First-principles data

GaNiLa (space group P63/mmc), (11-20) facet, 4.3 Å film; HSEsol; calculated band gap: 0.0 eV
PtNbGe (space group Pnma), (010) facet, 7.9 Å film; v2-sregTM; calculated band gap: 0.0 eV; vs experiment: bulk PtNbGe (Pnma): band gap 0 eV (metallic, no gap)
Ti2CuH2 (space group I4/mmm), (100) surface, 9.3 Å film; HSEsol; calculated band gap: 0.0 eV
LaRb2CsF6 (space group C2/m); HSE06; calculated band gap: 7.5 eV
Ta3Ni4 (space group I4/mmm), (100) surface, 4.7 Å film; r2SCAN+rVV10; calculated band gap: 0.0 eV
In5N2PAs2 (space group R3m), (11-20) facet, 5.9 Å film; r2SCAN; calculated band gap: 0.7 eV
TiZrHf2N2 (space group Amm2), (010) facet, 11.2 Å film; PBEsol; calculated band gap: 0.0 eV
Zn4MgS4Se (space group Imm2), (100) facet, 3.9 Å film; PBEsol; calculated band gap: 2.6 eV
GaZn2NO2 (space group Cmc21); HISS; calculated band gap: 3.4 eV
In4CuAg2 (space group C2/m), (110) facet, 12.2 Å film; HSE12s; calculated band gap: 0.0 eV
Ni4Rh5 (space group I4/mmm), (101) facet, 13.2 Å film; HSE06; calculated band gap: 0.0 eV
Ga3InLa4 (space group R-3m), (11-20) facet, 10.6 Å film; HSE12s; calculated band gap: 0.0 eV
PdTe, (11-20) surface slab, about 10 Å thick; r2SCAN+rVV10; calculated band gap: 0.0 eV
Zn6Cd4Te3SSe6 (space group Pm); HSE06; calculated band gap: 0.7 eV
δ-TiH2; PBEsol; calculated band gap: 0.0 eV; vs experiment: band gap 0 eV (metallic, no gap)
RuKTeO6 (space group P312); HSE06 (remark: not the ground state); calculated band gap: 1.8 eV
Ga3YN4 (space group Pmm2); N12-SX; calculated band gap: 2.7 eV
Y2CaO2 (space group I4/mmm); MS-PBEl; calculated band gap: 0.0 eV
AuK4Br2Cl (space group P2/m); HSE06; calculated band gap: 3.9 eV
FeCoTe4 (space group P2/m), sheet, 1 layer; HSE06; calculated band gap: 0.0 eV
ZnLiFrPo2 (space group I-4m2); r2SCAN+D3(BJ)-ATM; calculated band gap: 1.0 eV
AuHf (space group Pmma); HISS (remark: doubtful: it relaxed to a cell whose proportions differ from the given one's by over 8%); calculated band gap: 0.0 eV
InPdPtCa (space group F-43m); r2SCAN-L; calculated band gap: 0.0 eV
CrV5 (space group Cmmm), (100) facet, 6.2 Å film; r2SCAN+rVV10; calculated band gap: 0.0 eV
TaTe2 (space group R3m), atomically thin sheet, 1 layer; HSE06+D3(BJ); calculated band gap: 0.0 eV; vs experiment: bulk TaTe2 (C2/m): band gap 0 eV (metallic, no gap)
SnNi2O4 (space group Fd-3m); r2SCAN0; calculated band gap: 3.3 eV
WNbO5 (space group C2/c); r2SCAN; calculated band gap: 0.0 eV
FePdMnNi (space group C2/m); HSE06; calculated band gap: 0.0 eV
TaSrNO2 (space group I4cm); TPSSh; calculated band gap: 2.2 eV; vs experiment: TaSrNO2 (I4/mcm): optical gap 2.1 eV (powder, diffuse reflectance onset)
CuIr2O6 (space group P42/mnm), (100) facet, 4.5 Å film; HISS; calculated band gap: 0.0 eV
AlCu3Co (space group I4mm); HSE06; calculated band gap: 0.0 eV
Co2RhIr5Zr8 (space group Cm); HSE06; calculated band gap: 0.0 eV